First-principles data

neodymium ferrite [Pnma, #62] was studied in r2SCAN, with HSE06's ε∞, where its static dielectric constant equals 30.

Within r²SCAN, CuIn₂PSe₂ [I4̄m2, #119] is found to have a crystal density of 5.34 g cm⁻³, a formation energy with respect to competing phases of 8 meV atom⁻¹ and an atomization energy per atom of 3.35 eV per atom.

intermetallic FeNi₅Al₂ [P4/mmm, #123] was studied in r²SCAN, where its net magnetization equals 0.5 Bohr magnetons per atom.

Within r²SCAN, intermetallic MgZr₂Cu [P4/mmm, #123] is found to have an atomic volume of 20 Å³/atom.

intermetallic Ag₅Al₄ [Cmcm, #63] was studied in r²SCAN, where its bulk modulus B equals 105 GPa.

Mo₃Zn₂N (molybdenum zinc nitride) [P4₁32, #213] was studied in r2SCAN+rVV10, where its modulus of rigidity (G) equals 116 GPa and its modulus of elasticity equals 301 GPa.

Within r²SCAN, the (101̄2) intermetallic Cu₂AgSn surface [P6₃/mmc, #194] is found to have a ΔE_H₂O* (r2SCAN) of -0.38 eV, a ΔE_NH₃* (r2SCAN) of -0.60 eV and a H₂O adsorption energy minus NH₃ adsorption energy with the r2SCAN meta-GGA functional of 0.212 eV.

pyrochlore LHO was studied in r2SCAN+rVV10, where its atomic volume equals 14 Å³/atom.

Within r2SCAN+rVV10, Cs₄CaCl₆ (cesium calcium chloride) [R3̄c, #167] is found to have a net magnetization of 0.0 Bohr magnetons per atom.

Within r²SCAN, Al₃₁TaO₄₈ (aluminum tantalum oxide) [R3, #146] (remark: the magnetic order is undecided) is found to have a net magnetization of 0.0 Bohr magnetons per atom.

Bi2Ga4O9 [Pbam] was studied in r²SCAN, where its crystal density equals 7.14 g cm⁻³, its formation energy with respect to competing phases equals -21 meV atom⁻¹ and its atomization energy per atom equals 4.61 eV per atom.

Within r²SCAN, silicon(IV) oxide [I4̄2d, #122] is found to have an atomic volume of 15 Å³/atom. Experimentally, SiO2 (P3121) has a volume of 12.58 Å³/atom (diffraction).

the (201̄) m-Co₄Al₁₃ surface [C2/m, #12] (non-spin-polarized) was studied in r²SCAN, where its specific surface energy equals 1.5 J/m².

A (101̄2) slab of GaHf₄N₃ (gallium hafnium nitride) [P6₃/mmc, #194] was studied in r²SCAN, where its specific surface energy equals 2.2 J/m².

The (0001) surface of Ba3Au2 [R-3] was studied in r²SCAN, where its WF equals 2.4 eV.

Within r²SCAN, AlGeSe [R3̄m, #166] is found to have an E_form of -0.6 eV per atom.